DFT results

compound  symmetry  case  observed  functional  mean atomic volume [A^3/atom]
orthorhombic ordered Cd<sub>0.5</sub>Zn<sub>0.5</sub>O  Pmc2<sub>1</sub>  -  -  PET-OMat-S (machine-learned potential)  14.6
orthorhombic CoFeNi<sub>6</sub>  Cmmm  -  -  SevenNet-0 (machine-learned potential)  10.9
monoclinic ordered MoVS<sub>3.5</sub>Se<sub>0.5</sub>  Pm  -  -  PBE+D3(BJ)  17.1
ZrSiO4  P63mc  -  ZrSiO4 (I41/amd): volume = 10.99 Å³/atom (diffraction)  MACE-MPA-0 (machine-learned potential)  24.2
Rb2Pd3Se4  Fddd  -  -  PET-MAD-S 1.6 (machine-learned potential)  27.3
monoclinic Na<sub>2</sub>RuO<sub>3</sub>  C2/m  -  Na2RuO3 (C2/c): volume = 11.30 Å³/atom (diffraction)  MACE-MPA-0 (machine-learned potential)  11.7
W  Im-3m  -  volume = 15.85 Å³/atom (298 K, diffraction)  WC  15.8
AlAuSb4O12  No. 10  under biaxial strain of -0.8% in the (010) plane  -  PET-MAD-S 1.6 (machine-learned potential)  12.0
monoclinic CoIrNi<sub>2</sub>Si<sub>4</sub>  Pm  -  -  PW91  12.9
hexagonal ordered In<sub>0.5</sub>Ga<sub>0.5</sub>S<sub>0.5</sub>Se<sub>0.5</sub>  P-6m2  +1% biaxial strain in the (0001) plane  -  PET-MAD-S 1.6+D3(BJ) (machine-learned potential)  25.4
hexagonal W<sub>2</sub>MoN<sub>3</sub>  P-6m2  +1% biaxial strain in the (0001) plane  -  PET-MAD-S 1.6 (machine-learned potential)  10.2
tetragonal ordered In<sub>0.75</sub>Ga<sub>0.25</sub>Te  I422  -  -  GGA-PBE  32.0
wurtzite-derived orthorhombic ZnSnN<sub>2</sub>  Pna2<sub>1</sub>  -  -  PET-OMat-S (machine-learned potential)  13.9
orthorhombic TiW  Cmmm  -1.5% uniaxial strain along [010]  -  PET-MAD-S 1.6 (machine-learned potential)  16.1
orthorhombic Ag<sub>3</sub>Zn<sub>3</sub>CdSn  Pmm2  -  -  MACE-MPA-0 (machine-learned potential)  19.2
orthorhombic ordered Sn<sub>0.25</sub>Ge<sub>0.25</sub>Si<sub>0.5</sub>O<sub>2</sub>  Imm2  -  -  GGA-PBE  9.7